DFT results

Mn2B (I4/mcm), no spin
functional: PBE
density: 7.63 g/cm³
cohesive energy: 5.07 eV/atom
states at Fermi level: 0.77 per eV per atom
measured: Mn2B (CuAl2 type, I4/mcm): density = 7.2 g/cm³ (directly measured, not X-ray, direct density measurement)

CsPbTeF7 (Pmn21)
functional: DD-r²SCANH with spin-orbit coupling
excess of the least direct gap over the band gap by DD-r2SCANH: 0.20 eV

AuMo6S8 (R-3, rhombohedral), (3-2-12) surface plane
functional: r2SCAN
surface energy: 0.65 J/m2

Ra2Pd3Tl (Cm)
functional: r2SCAN
computed band gap: 0.00 eV

Si: the Si(001) surface with 4 O and 1 H added, structure ec4d06
functional: our DFT code (PBEsol)
energy from the start: -7.04 eV

AuSe (gold monoselenide) (C2/m, monoclinic)
functional: r²SCAN+D4
formation energy: -0.08 eV/atom
measured: AuSe (α, C2/m): formation enthalpy = -1.9 kcal/mol (298 K)

SbOF3 (Cmc21, orthorhombic)
functional: HSE06+D3
volume: 13.3 Å³/atom

BiScGeTe4 (R3m, rhombohedral)
functional: r²SCAN+rVV10
net magnetic moment: 0.00 μB/atom

NaBi5Re2O16 (P-1, triclinic)
functional: HSE06
computed band gap: 3.18 eV

BaRh2Si2 (I4/mmm)
functional: PBE
formation energy: -0.86 eV/atom

KMo2P2 (I4/mmm), (001) surface
functional: PBE
work function: 1.72 eV

LiSiBO4 (Pc, monoclinic)
functional: r2SCAN
electronic permittivity by r2SCAN: 2.60

LaRh2Si2 (I4/mmm, tetragonal), (001) surface plane, different surface termination
functional: r2SCAN
surface energy: 1.43 J/m2

GaAs, doped with 10^20.7 cm⁻³ Zn, grown at 1000 °C with anion share 0.68
functional: our DFT code (r²SCAN)
remark: in holes, at the solubility limit
log10 of the doping limit per cm³: 20.82

BaPt (Pm-3m, cubic)
functional: r²SCAN+rVV10
volume: 27.3 Å³/atom
measured: BaPt (P63/mmc): volume = 30.01 Å³/atom (293 K, diffraction)

Ca5Pd2 (C2/c, monoclinic)
functional: r2SCAN
volume: 30.1 Å³/atom

LaNi2P2 (I4/mmm)
functional: PBE
net magnetic moment: 0.00 μB/atom

Cs2Pt3CdTl4 (R-3m, rhombohedral)
functional: r2SCAN
formation energy: -0.29 eV/atom

Cs2S2O6 (cesium dithionate) (P63mc, hexagonal)
functional: r2SCAN
formation energy: -1.78 eV/atom

AcAlSi (C2/m, monoclinic)
functional: r2SCAN
volume: 25.1 Å³/atom

GdZnGa (P-6m2)
functional: r2SCAN
largest atomic moment: 7.24 μB
magnetisation: 1.44 T
size of the spin polarisation at Fermi level: 1 %
lead of parallel spins over the best other order: 36 meV per magnetic atom

Mn3Ni4Sb3 (P3m1, trigonal)
functional: r2SCAN
density: 8.05 g/cm³
energy above competing phases: 48 meV/atom
cohesive energy: 3.89 eV/atom
states at Fermi level: 0.34 per eV per atom

Ge7Sn-on-SiGe3 heterojunction at a strain of −1.2%
functional: VASP (PBE)
remark: positive if it keeps its carrier in the second material
valence band offset: -0.448 eV
conduction band offset: -0.264 eV

KCuMn2O6 (P-31m, trigonal)
functional: r²SCAN+U
formation energy: -1.66 eV/atom